Simulation summary

## clean W(110) surface, reaction [C4H7O]* + HfCp2Me2 → Me* + [C4H7O]Hf(C5H5)2Me* (HfCp2Me2 = bis(cyclopentadienyl)dimethylhafnium) at a full inhibitor layer of butanal (bound by butanal → C4H7O* + ½ H2; 4.0 per nm²), less one molecule per cell,, 10 Pa gas pressure, 1.48 nm² cell
transition-state theory on r2SCAN+rVV10 results
remark: not checked against measurements; the product can fall back, so it assumes a further step that takes 1 s; with estimated vibrations
log10 of the net rate per site in s⁻¹ at 150 °C, for this reaction in the absence of competing ones: -4.5
log10 of the net rate per site in s⁻¹ at 250 °C, for this reaction in the absence of competing ones: -4.3
log10 of the net rate per site in s⁻¹ at 350 °C, for this reaction in the absence of competing ones: -4.7

## wurtzite GaN (space group P6₃mc), Niᵢ, charge state +2, 2 unpaired electrons, free-carrier scattering neglected, defect concentration 1 × 10²⁰ cm⁻³, directionally averaged
PBEsol (partly with r2SCAN force constants) + T-matrix and Boltzmann transport results
remark: the same calculation in r2SCAN missed its lab check on dopants that give free carriers; the defect's scattering is probably a little low; leaves out scattering by the defect's spin or reorientation
lattice thermal conductivity κL at 300 K with the defect modeled as a massless force-constant perturbation: 114 W/(m·K)

## Re3Ge7 (space group Cmcm), axes a < b < c
r²SCAN results
lattice parameter a: 3.251 Å
b-axis lattice constant: 9.022 Å
unit cell dimension c: 22.002 Å
measured: a = 3.226, b = 9.044, c = 21.96 Å (orthorhombic Re3Ge7 type, 300 K, powder XRD refinement, on the paper's own axes)

## β-Si₃N₄ (space group P6₃/m), Tiᵢ, spin-polarized, total moment 2 μB at charge state 0 and 1 μB at charge state -1, not the lowest-energy structure but a metastable one at charge state 0
HSE results
remark: one charge is never the lowest (negative U); such values missed their lab check
reorganisation energy λ for q = 0, starting at the q = -1 equilibrium geometry: 1.05 eV
Huang–Rhys factor in charge state 0, starting from the geometry of charge state -1: 28
effective vibrational quantum ħΩ at charge 0 along the generalized coordinate Q between charge states 0 and -1: 33 meV
reorganisation energy λ for q = -1, starting at the q = 0 equilibrium geometry: 0.80 eV
Huang–Rhys factor in charge state -1, starting from the geometry of charge state 0: 21
effective vibrational quantum ħΩ at charge -1 along the generalized coordinate Q between charge states 0 and -1: 31 meV

## OH-terminated m-HfO₂(1̄11) (terminal OH: 2.3 nm⁻², bridging OH: 2.3 nm⁻²), C atom (bonded to O, and to Hf of the surface) of intact adsorbed CO, surface coverage 0.76 nm⁻²
r2SCAN on r2SCAN+rVV10 geometries results
remark: less sure, as electrons probably drifted into a level that the hole pulls down
C Bader charge (core-hole state, incl. hole charge): 0.74 e
increase in the adsorbate's Bader electron population with the core hole (an overestimate of the charge transfer): 0.65

## the reaction Co(PF3)2* → Co(PF3)* + PF3* on Co/Si-terminated CoSi(100)
harmonic transition-state theory on r2SCAN+rVV10//rev-vdW-DF2 results
remark: the same calculation in rev-vdW-DF2 missed its lab check on barriers; a bond is so stretched that an adsorbate may be little more than its pieces; the energy of spin polarization is rev-vdW-DF2's; no saddle, as the path falls straight to the products; the slab's lower magnetic state isn't used
log10(k1/s⁻¹), forward step, T = 200 °C: 10.6
log10(k1/s⁻¹), forward step, T = 300 °C: 10.9
log10(k1/s⁻¹), forward step, T = 400 °C: 11.2

## 4H-SiC (space group P6₃mc), Pd_Si, Si_h site, net magnetic moment 3 μB when the charge is -1 and 2 μB when it is -2
HSE results
remark: such barriers missed their lab check, and real ones can be far lower
Marcus barrier for electron capture in charge state -1: 0.11 eV

## isolated neutral Cu–Rh atom pair, lowest potential curve found, separated-atom asymptote set to zero
scalar-relativistic r2SCAN results
remark: not checked against measurements
pair potential V(r) at r = 0.7 Å: 576.1 eV
pair potential V(r) at r = 0.8 Å: 335.2 eV
pair potential V(r) at r = 0.9 Å: 203.4 eV
pair potential V(r) at r = 1 Å: 125.5 eV
pair potential V(r) at r = 1.1 Å: 77.38 eV
pair potential V(r) at r = 1.2 Å: 47.41 eV